r2SCAN meta-GGA run on ZnGe2O5 (P-1) finished: volume = 10.4 Å^3/atom
r2SCAN meta-GGA run on Zr3InN (Pm-3m), -3% uniaxial strain along [001] finished: volume = 18.4 Å^3/atom
r2SCAN meta-GGA run on In3PAs2 (Imm2), +1.6% biaxial strain parallel to (001) finished: calculated band gap = 0.21 eV; vs measured: unstrained In3PAs2 (alloy, F-43m): band gap = 0.7 eV (0 K, transmission edge and photoluminescence)
DFT (PBEsol) run on Au2SiSe3 (Cmc21) finished: E_form = -0.14 eV per atom
AM05 run on AgNaIn2Te4 (I-4), on the lattice of AgCuIn2Te4 finished: calculated band gap = 1.06 eV
r2SCAN+rVV10 run on MnNiSeS (Pmm2), +2% axial strain in the [010] direction finished: lattice constant a = 3.573 angstrom, unit-cell parameter b = 3.695 angstrom, c lattice constant = 5.228 angstrom, ρ = 5.404 g/cm^3, average nearest-neighbor distance ⟨dNN⟩ = 2.206 angstrom, smallest first-neighbour distance of nickel = 2.187 angstrom
DFT (PBEsol) run on Au2AgIn2Sn (R3m), -2.4% biaxial strain parallel to (0001) finished: D(E) averaged from about 0.2 eV below to about 0.2 eV above EF = 0.329 states/eV per atom, average in-plane normal stress (+ tensile, − compressive) = -1.923 GPa
B3LYP run on silver gallium sulfide (P3m1), in the AgAlS2 lattice finished: calculated lowest direct band-gap energy E_dir = 2.301 eV, single-crystal elastic constant C11 = 74.33 GPa, single-crystal elastic constant C12 = 107.6 GPa, single-crystal elastic constant C13 = 47.87 GPa, single-crystal elastic constant C33 = 176.6 GPa, single-crystal elastic constant C44 = 15.20 GPa; vs measured: unstrained AgGaS2 (I-42d): band gap = 2.62 eV (298 K)
rigid-ion Morse (force field) run on anatase-type tin dioxide finished: Voigt–Reuss–Hill shear modulus = 67.05 GPa, Hill-averaged Young's modulus = 177.5 GPa, energy relative to the Pbca phase = 38.53 meV per atom, isotropic Poisson ratio (VRH) = 0.324, polycrystalline longitudinal sound velocity = 6.389 km/s, S-wave velocity of the polycrystalline material = 3.260 km/s; vs measured: SnO2 (P42/mnm): shear modulus = 101.8 GPa (single crystal, average of measured elastic constants), Young's modulus = 263 GPa (298 K), Poisson's ratio = 0.29 (298 K); SnO2 (cassiterite, P42/mnm): longitudinal speed of sound = 6.95 km/s (mean value for mineral), transverse speed of sound = 3.4 km/s
HSE06 hybrid DFT run on ZrTi2WC4 (C2/m) finished: D(E) averaged from about 0.2 eV below to about 0.2 eV above EF = 0.238 states/eV per atom
TM run on TaVSi6C8 (Pm), +3% axial strain in the [100] direction finished: magnetic moment = 0.05 Bohr magnetons per atom
r2SCAN meta-GGA run on CaPd5AlGa (Fmm2) finished: D(E) averaged from about 0.4 eV below to about 0.4 eV above EF = 0.321 states/eV per atom